CrTaO4 [Cmmm]
functional: r²SCAN+U
band-gap shift per unit pressure: -11.2 meV/GPa
calculated derivative of the band gap with respect to ln V: 2.61 eV
calculated hydrostatic deformation potential of the lowest direct gap (dE/d ln V): 2.60 eV
volume dependence of the magnetic moment, ∂ln m/∂ln V: 0.20
K: 232 GPa
measured: CrTaO4 (alloy, P42/mnm): bulk modulus = 181 GPa

BaCr(PO4)2 [P-3]
functional: r²SCAN+U
band-gap shift per unit pressure: 20.3 meV/GPa
calculated derivative of the band gap with respect to ln V: -1.21 eV
calculated hydrostatic deformation potential of the lowest direct gap (dE/d ln V): -0.96 eV
volume dependence of the magnetic moment, ∂ln m/∂ln V: 0.24
K: 59.8 GPa

CuMnGaS3 [Cm]
functional: r2SCAN
band-gap shift per unit pressure: 55.1 meV/GPa
calculated derivative of the band gap with respect to ln V: -4.14 eV
calculated hydrostatic deformation potential of the lowest direct gap (dE/d ln V): -4.12 eV
volume dependence of the magnetic moment, ∂ln m/∂ln V: 0.17
K: 75.1 GPa

CaZn2(BO3)2 [P-3]
functional: r²SCAN+rVV10
band-gap shift per unit pressure: 62.7 meV/GPa
calculated derivative of the band gap with respect to ln V: -3.35 eV
calculated hydrostatic deformation potential of the lowest direct gap (dE/d ln V): -3.60 eV
K: 53.5 GPa

BaIr2F12 [P-1]
functional: r²SCAN+rVV10
band-gap shift per unit pressure: -6.0 meV/GPa
calculated derivative of the band gap with respect to ln V: 0.17 eV
calculated hydrostatic deformation potential of the lowest direct gap (dE/d ln V): 0.14 eV
volume dependence of the magnetic moment, ∂ln m/∂ln V: 0.06
K: 28.1 GPa

C18H12N2O4 [P-1]
functional: r²SCAN+rVV10
band-gap shift per unit pressure: -328 meV/GPa
calculated derivative of the band gap with respect to ln V: 3.22 eV
calculated hydrostatic deformation potential of the lowest direct gap (dE/d ln V): 3.26 eV
K: 9.8 GPa

Y6IrO12 [R-3]
functional: r2SCAN
band-gap shift per unit pressure: -2.4 meV/GPa
calculated derivative of the band gap with respect to ln V: 0.37 eV
calculated hydrostatic deformation potential of the lowest direct gap (dE/d ln V): 0.45 eV
volume dependence of the magnetic moment, ∂ln m/∂ln V: 0.08
K: 155 GPa

LiCdMoF6 [P-31c]
functional: r²SCAN+U
band-gap shift per unit pressure: 38.1 meV/GPa
calculated derivative of the band gap with respect to ln V: -2.72 eV
calculated hydrostatic deformation potential of the lowest direct gap (dE/d ln V): -2.72 eV
volume dependence of the magnetic moment, ∂ln m/∂ln V: 0.02
K: 71.3 GPa